First-principles data

HSE predicts that LiOH [P4/nmm] has a theoretical band gap of 5.82 eV. r²SCAN+rVV10 predicts that K2GeH6 [Fm-3m] has a theoretical band gap of 1.28 eV. HSE predicts that Sr2La2P3H [R-3m, #166] has a theoretical band gap of 0.88 eV. HSE gives TlFeOF2 [P4/mmm, #123] a theoretical band gap of 2.74 eV. HSE06+D3 gives BiSbTe3 [R3m, #160] a theoretical band gap of 0.42 eV. HSE predicts that Mg3P2 [P-3m1] has a theoretical band gap of 1.84 eV. When Mg3P2 (Ia-3) is measured, the band gap is 1.6 eV (approximate value). HSE predicts that CuHS [P2_1, #4] has a theoretical band gap of 2.77 eV. HSE gives MgBe2As2 [P-3m1] a theoretical band gap of 0.96 eV. HSE gives BaSbO3Se [R-3, #148] a theoretical band gap of 2.07 eV. HSE predicts that RbLiTiO3 (rubidium lithium titanium oxide) [Cmcm, #63] has a theoretical band gap of 5.13 eV. HSE predicts that AlSiP [Imm2] has a theoretical band gap of 1.73 eV. r²SCAN gives Ti4MoC4N [R-3m, #166] a theoretical band gap of 0.00 eV. r²SCAN gives RbLiMo3O10 (rubidium lithium molybdenum oxide) [Pmma, #51] a theoretical band gap of 3.27 eV. HSE predicts that PtRhSe2I2 [P2/m, #10] has a theoretical band gap of 0.63 eV. DD-r²SCANH with spin-orbit coupling predicts that ordered inverse spinel dizinc titanate has a theoretical band gap of 4.81 eV. In the lab, Zn2TiO4 (cubic inverse spinel, Fd-3m) shows an optical gap of 3.44 eV (direct Tauc plot, phase assigned within multiphase powder, diffuse reflectance Tauc plot). HSE gives NbO2Cl [P21/m] a theoretical band gap of 3.43 eV. r²SCAN+rVV10 gives PbIBr (lead bromoiodide) [R-3m, #166] a theoretical band gap of 2.78 eV. HSE gives Na2Ta2O5F2 [Cm, #8] a theoretical band gap of 5.02 eV. HSE predicts that CsBi2ClF6 [C2/m, #12] has a theoretical band gap of 5.95 eV. HSE predicts that KBiS2 (potassium bismuth disulfide) [R-3m, #166] has a theoretical band gap of 2.14 eV. As measured, it has an optical gap of 1.55 eV (at room temperature, by diffuse reflectance, on a powder). HSE gives ordered BiBr0.5Cl0.5 [C2/m, #12] a theoretical band gap of 0.65 eV. r²SCAN gives 1T-TaS2 [P-3m1] a theoretical band gap of 0.00 eV. HSE predicts that Mg2BeP2 [P3m1] has a theoretical band gap of 1.43 eV. G0W0 with spin-orbit coupling predicts that Te2O3F2 [P-1, #2] has a theoretical band gap of 5.33 eV. r²SCAN gives Y8Ge5C2 [I-4] a theoretical band gap of 0.00 eV. HSE gives BiSeI (bismuth selenide iodide) [Pnma, #62] a theoretical band gap of 2.19 eV. Experiment gives it a band gap of 1.29 eV (powder, diffuse reflectance). r²SCAN+rVV10 predicts that AcSbTe [P4/nmm, #129] has a theoretical band gap of 0.00 eV. r²SCAN predicts that BaSmCuFeO5 [P4mm, #99] (remark: 4f levels left out) has a theoretical band gap of 0.45 eV. r²SCAN+rVV10 predicts that KGeP [P6_3mc, #186] has a theoretical band gap of 0.99 eV. DD-r²SCANH with spin-orbit coupling predicts that rhombohedral perovskite lanthanum cobalt oxide has a theoretical band gap of 1.91 eV. In the lab, LaCoO3 (R-3c) shows a band gap of 0.8 eV (perovskite, approximate value). HSE gives Cs2Cd2BiSb [Pmm2] a theoretical band gap of 0.07 eV. HSE gives FeSe (ferrous selenide) [P4/nmm, #129] a theoretical band gap of 1.65 eV.